LiN (Immm) by r²SCAN → volume 9.1 Å³ per atom
Zn2Se4O9 (P2) by r2SCAN+rVV10 → volume 16.1 Å³ per atom
RaAcIrPt (P3m1) by GGA-PBEsol → volume 28.3 Å³ per atom
La3V2N6 (I4/mmm) by r²SCAN → volume 13.8 Å³ per atom [expt.: volume = 14.01 Å³/atom (diffraction)]
LiAuF2 (R-3m) by r²SCAN → volume 11.9 Å³ per atom
CaBiI (P4/nmm) by rev-vdW-DF2 → volume 32.3 Å³ per atom
PrPd₂Hg₄Tl₃ (I4/mmm, tetragonal) by r2SCAN+rVV10 → volume 24.0 Å³ per atom
ordered Cs<sub>0.25</sub>Li<sub>0.75</sub>F (P-62c) by r²SCAN → volume 15.3 Å³ per atom